According to MACE-MPA-0 (machine-learned potential), trigonal Sn3SSe2 [P-3m1, no. 164] has an arithmetic mean of the Voigt and Reuss shear moduli of 19.71 GPa, a Young's modulus E in the Hill approximation of 52.25 GPa, an elastic stiffness constant C11 of 74.67 GPa, an elastic stiffness constant C12 of 31.83 GPa, an elastic stiffness constant C13 of 42.80 GPa and an elastic stiffness constant C33 of 65.47 GPa.
According to PBE+D3(BJ), ZrSSe [P3m1] has an arithmetic mean of the Voigt and Reuss shear moduli of 27.49 GPa, a Young's modulus E in the Hill approximation of 66.75 GPa, an elastic stiffness constant C11 of 125.3 GPa, an elastic stiffness constant C12 of 25.32 GPa and an elastic stiffness constant C13 of 9.85 GPa.
According to SevenNet-l3i5 (machine-learned potential), Co4Pd [Cmcm] has an arithmetic mean of the Voigt and Reuss shear moduli of 52.84 GPa and a Young's modulus E in the Hill approximation of 146.2 GPa.
At the SevenNet-l3i5 (machine-learned potential) level, L12 Pt3In [Pm-3m] shows an arithmetic mean of the Voigt and Reuss shear moduli of 50.20 GPa, a Young's modulus E in the Hill approximation of 138.7 GPa, an elastic stiffness constant C11 of 246.6 GPa, an elastic stiffness constant C12 of 169.4 GPa, an elastic stiffness constant C44 of 59.86 GPa and a VRH Poisson's ratio of 0.382.
According to PET-MAD-S 1.6+D3(BJ) (machine-learned potential), trigonal Zn2NCl [P3m1, no. 156] has an arithmetic mean of the Voigt and Reuss shear moduli of 32.50 GPa, a Young's modulus E in the Hill approximation of 82.33 GPa, an elastic stiffness constant C11 of 159.1 GPa, an elastic stiffness constant C12 of 67.64 GPa, an elastic stiffness constant C13 of 14.80 GPa and an elastic stiffness constant C33 of 75.28 GPa.
At the PW91 level, cubic GeTe shows an arithmetic mean of the Voigt and Reuss shear moduli of 40.69 GPa, a Young's modulus E in the Hill approximation of 95.97 GPa, an elastic stiffness constant C11 of 148.8 GPa, an elastic stiffness constant C12 of 0.36 GPa and an elastic stiffness constant C44 of 26.57 GPa. As measured, GeTe (R3m) has a shear modulus of 23.4 GPa (ultrasonic pulse-echo time of flight) and a Young's modulus of 50.9 GPa (resonant ultrasound spectroscopy at room temperature).
At the PET-OMat-S (machine-learned potential) level, tetragonal HfW2Ge3Si3 [I4mm, no. 107] shows an arithmetic mean of the Voigt and Reuss shear moduli of 111.0 GPa, a Young's modulus E in the Hill approximation of 270.8 GPa, an elastic stiffness constant C11 of 253.2 GPa, an elastic stiffness constant C12 of 135.9 GPa, an elastic stiffness constant C13 of 83.66 GPa and an elastic stiffness constant C33 of 338.3 GPa.
At the PET-OMAD-S+D3(BJ) (machine-learned potential) level, trigonal HgZnSTe [P3m1, no. 156] shows an arithmetic mean of the Voigt and Reuss shear moduli of 11.59 GPa, a Young's modulus E in the Hill approximation of 32.38 GPa, an elastic stiffness constant C11 of 58.66 GPa, an elastic stiffness constant C12 of 47.09 GPa, an elastic stiffness constant C13 of 38.51 GPa and an elastic stiffness constant C33 of 116.7 GPa.
According to PBEsol, cubic CsPbI3 [Pm-3m, no. 221] (on the lattice of CsPbBr3) has an arithmetic mean of the Voigt and Reuss shear moduli of 12.28 GPa, a Young's modulus E in the Hill approximation of 33.37 GPa, an elastic stiffness constant C11 of 95.95 GPa, an elastic stiffness constant C12 of 11.27 GPa and an elastic stiffness constant C44 of 3.49 GPa.
According to PBE+D3(BJ), rhombohedral Mg2PI [R3m, no. 160] has an arithmetic mean of the Voigt and Reuss shear moduli of 10.55 GPa, a Young's modulus E in the Hill approximation of 28.21 GPa, an elastic stiffness constant C11 of 65.33 GPa, an elastic stiffness constant C12 of 35.62 GPa and an elastic stiffness constant C13 of 10.64 GPa.
According to MACE-MPA-0 (machine-learned potential), hexagonal AgZn [P-6m2, no. 187] has an arithmetic mean of the Voigt and Reuss shear moduli of 29.54 GPa, a Young's modulus E in the Hill approximation of 78.96 GPa, a total energy with respect to the CsCl structure type of 0.77 meV per atom, a VRH Poisson's ratio of 0.336, a speed of sound (longitudinal, polycrystalline) of 3.704 km/s and a polycrystalline transverse sound velocity of 1.839 km/s.
According to PET-OMat-S (machine-learned potential), tetragonal TiTaMo2 [P4/mmm, no. 123] has an arithmetic mean of the Voigt and Reuss shear moduli of 20.97 GPa, a Young's modulus E in the Hill approximation of 60.66 GPa, an elastic stiffness constant C11 of 268.9 GPa, an elastic stiffness constant C12 of 148.2 GPa, an elastic stiffness constant C13 of 147.8 GPa and an elastic stiffness constant C33 of 264.4 GPa.
According to SevenNet-0 (machine-learned potential), KSn2 [Fd-3m] has an arithmetic mean of the Voigt and Reuss shear moduli of 10.92 GPa, a Young's modulus E in the Hill approximation of 29.30 GPa, an elastic stiffness constant C11 of 40.50 GPa, an elastic stiffness constant C12 of 26.01 GPa, an elastic stiffness constant C44 of 14.37 GPa and a VRH Poisson's ratio of 0.342.
At the PET-MAD-S 1.6 (machine-learned potential) level, W2BSi [P-6m2] (on the lattice of W2CSi) shows an arithmetic mean of the Voigt and Reuss shear moduli of 150.7 GPa, a Young's modulus E in the Hill approximation of 384.0 GPa, an elastic stiffness constant C11 of 430.2 GPa, an elastic stiffness constant C12 of 182.8 GPa, an elastic stiffness constant C13 of 222.7 GPa and an elastic stiffness constant C33 of 438.5 GPa.
At the CHGNet 0.3.0 (machine-learned potential) level, bcc Mo shows an arithmetic mean of the Voigt and Reuss shear moduli of 48.15 GPa, a Young's modulus E in the Hill approximation of 136.9 GPa, an elastic stiffness constant C11 of 366.6 GPa, an elastic stiffness constant C12 of 254.4 GPa, an elastic stiffness constant C44 of 43.47 GPa and a VRH Poisson's ratio of 0.422. Experimentally, it has a shear modulus of 123 GPa (bcc), a Young's modulus of 317 GPa (bcc, 293 K), a C11 of 440.8 GPa (single crystal, 298 K, adiabatic), a C12 of 172.4 GPa (single crystal, 298 K, adiabatic), a C44 of 109 GPa (bcc, single crystal, 300 K) and a Poisson's ratio of 0.31 (293 K).
At the EAM (force field) level, monoclinic NiAl5 [C2/m, no. 12] shows an arithmetic mean of the Voigt and Reuss shear moduli of 36.84 GPa, a Young's modulus E in the Hill approximation of 98.21 GPa, a VRH Poisson's ratio of 0.333, a speed of sound (longitudinal, polycrystalline) of 6.328 km/s, a polycrystalline transverse sound velocity of 3.167 km/s and a Debye temperature from elastic constants of 432.9 K.
At the PET-OMAD-S (machine-learned potential) level, tetragonal Ga3N2Bi [I-4m2, no. 119] shows an arithmetic mean of the Voigt and Reuss shear moduli of 20.20 GPa, a Young's modulus E in the Hill approximation of 56.23 GPa, an elastic stiffness constant C11 of 173.2 GPa, an elastic stiffness constant C12 of 19.33 GPa, an elastic stiffness constant C13 of 59.43 GPa and an elastic stiffness constant C33 of 162.7 GPa.
At the SevenNet-l3i5 (machine-learned potential) level, monoclinic HfV2C3 [C2/m, no. 12] shows an arithmetic mean of the Voigt and Reuss shear moduli of 153.5 GPa and a Young's modulus E in the Hill approximation of 387.1 GPa.
According to MACE-MPA-0 (machine-learned potential), AlYLu2O6 [R32] has an arithmetic mean of the Voigt and Reuss shear moduli of 35.36 GPa, a Young's modulus E in the Hill approximation of 96.98 GPa, an elastic stiffness constant C11 of 244.0 GPa, an elastic stiffness constant C12 of 151.9 GPa, an elastic stiffness constant C13 of 71.18 GPa and an elastic stiffness constant C33 of 140.4 GPa.
According to PET-OMat-S (machine-learned potential), orthorhombic TaNbAs2 [Imm2, no. 44] has an arithmetic mean of the Voigt and Reuss shear moduli of 90.52 GPa, a Young's modulus E in the Hill approximation of 230.3 GPa, a VRH Poisson's ratio of 0.272, a speed of sound (longitudinal, polycrystalline) of 5.400 km/s, a polycrystalline transverse sound velocity of 3.022 km/s and a Debye temperature from elastic constants of 384.0 K.
At the SevenNet-0 (machine-learned potential) level, hexagonal Sc4AgPb [P-6m2, no. 187] shows an arithmetic mean of the Voigt and Reuss shear moduli of 8.49 GPa, a Young's modulus E in the Hill approximation of 24.49 GPa, an elastic stiffness constant C11 of 84.91 GPa, an elastic stiffness constant C12 of 79.09 GPa, an elastic stiffness constant C13 of 48.24 GPa and an elastic stiffness constant C33 of 109.5 GPa.
At the MACE-MPA-0 (machine-learned potential) level, L12 Fe3Pt [Pm-3m] shows an arithmetic mean of the Voigt and Reuss shear moduli of 47.99 GPa, a Young's modulus E in the Hill approximation of 131.4 GPa, an elastic stiffness constant C11 of 191.5 GPa, an elastic stiffness constant C12 of 155.9 GPa, an elastic stiffness constant C44 of 90.75 GPa and a VRH Poisson's ratio of 0.369.
At the MACE-MPA-0 (machine-learned potential) level, MnMoB2 [I-4m2] shows an arithmetic mean of the Voigt and Reuss shear moduli of 185.0 GPa, a Young's modulus E in the Hill approximation of 455.0 GPa, an elastic stiffness constant C11 of 451.8 GPa, an elastic stiffness constant C12 of 150.8 GPa, an elastic stiffness constant C13 of 194.8 GPa and an elastic stiffness constant C33 of 564.6 GPa.
According to PET-MAD-S 1.6 (machine-learned potential), cubic Zn4SO7 [F-43m, no. 216] has an arithmetic mean of the Voigt and Reuss shear moduli of 33.47 GPa, a Young's modulus E in the Hill approximation of 93.09 GPa, an elastic stiffness constant C11 of 162.6 GPa, an elastic stiffness constant C12 of 131.3 GPa, an elastic stiffness constant C44 of 55.45 GPa and a VRH Poisson's ratio of 0.391.
At the PET-MAD-S 1.6 (machine-learned potential) level, trigonal CdZn3S4 [P3m1, no. 156] shows an arithmetic mean of the Voigt and Reuss shear moduli of 26.86 GPa, a Young's modulus E in the Hill approximation of 71.40 GPa, an elastic stiffness constant C11 of 105.6 GPa, an elastic stiffness constant C12 of 52.47 GPa, an elastic stiffness constant C13 of 44.46 GPa and an elastic stiffness constant C33 of 134.1 GPa.
At the non-SCC DFTB (tight binding) level, β-Si3N4 [P6_3/m, no. 176] (started as P63/m) shows an arithmetic mean of the Voigt and Reuss shear moduli of 106.3 GPa, a Young's modulus E in the Hill approximation of 286.6 GPa, an elastic stiffness constant C11 of 457.5 GPa, an elastic stiffness constant C12 of 275.1 GPa, an elastic stiffness constant C13 of 188.5 GPa and an elastic stiffness constant C33 of 622.8 GPa. Experimentally, it has a shear modulus of 122 GPa (β), a Young's modulus of 320 GPa (β, ceramic, hot-pressed), a C11 of 438 GPa (β, ceramic, single-crystal constants from X-ray elastic constants via Kröner model, gas-pressure sintered, X-ray diffraction sin²ψ), a C12 of 195 GPa (single crystal, Brillouin scattering), a C13 of 120 GPa (β, whiskers) and a C33 of 600 GPa (β).
At the PET-OMat-S (machine-learned potential) level, monoclinic ScGa3Al2N6 [Cm, no. 8] shows an arithmetic mean of the Voigt and Reuss shear moduli of 89.29 GPa, a Young's modulus E in the Hill approximation of 227.3 GPa, a VRH Poisson's ratio of 0.273, a speed of sound (longitudinal, polycrystalline) of 7.896 km/s, a polycrystalline transverse sound velocity of 4.411 km/s and a Debye temperature from elastic constants of 641.7 K.
According to SCAN, diamond cubic Si [Fd-3m] has an arithmetic mean of the Voigt and Reuss shear moduli of 69.12 GPa, a Young's modulus E in the Hill approximation of 167.6 GPa, an elastic stiffness constant C11 of 167.2 GPa, an elastic stiffness constant C12 of 62.14 GPa and an elastic stiffness constant C44 of 83.06 GPa. In the lab, it shows a shear modulus of 64.1 GPa, a Young's modulus of 170 GPa (single crystal, bulk value), a C11 of 165.7 GPa (single crystal, 293 K, ultrasonic), a C12 of 63.94 GPa (diamond, single crystal) and a C44 of 79.56 GPa (cubic, single crystal).
At the GFN1-xTB (tight binding) level, trigonal Ge7Sn [P3m1, no. 156] shows an arithmetic mean of the Voigt and Reuss shear moduli of 25.81 GPa, a Young's modulus E in the Hill approximation of 68.61 GPa, an elastic stiffness constant C11 of 99.52 GPa, an elastic stiffness constant C12 of 52.46 GPa, an elastic stiffness constant C13 of 44.55 GPa and an elastic stiffness constant C33 of 121.5 GPa.
At the PBE level, SnSi9 [R3m] shows an arithmetic mean of the Voigt and Reuss shear moduli of 49.71 GPa, a Young's modulus E in the Hill approximation of 123.3 GPa, an elastic stiffness constant C11 of 147.1 GPa, an elastic stiffness constant C12 of 49.43 GPa, an elastic stiffness constant C13 of 37.45 GPa and an elastic stiffness constant C33 of 169.8 GPa.
At the PBEsol level, zinc-blende SnC [F-43m] shows an arithmetic mean of the Voigt and Reuss shear moduli of 87.80 GPa, a Young's modulus E in the Hill approximation of 216.2 GPa, an elastic stiffness constant C11 of 209.2 GPa, an elastic stiffness constant C12 of 96.73 GPa and an elastic stiffness constant C44 of 118.3 GPa.
According to MACE-MPA-0 (machine-learned potential), tetragonal GaPO4 [I-4, no. 82] has an arithmetic mean of the Voigt and Reuss shear moduli of 20.72 GPa, a Young's modulus E in the Hill approximation of 48.21 GPa, an elastic stiffness constant C11 of 59.95 GPa, an elastic stiffness constant C12 of -12.17 GPa, an elastic stiffness constant C13 of 18.19 GPa and an elastic stiffness constant C33 of 53.27 GPa.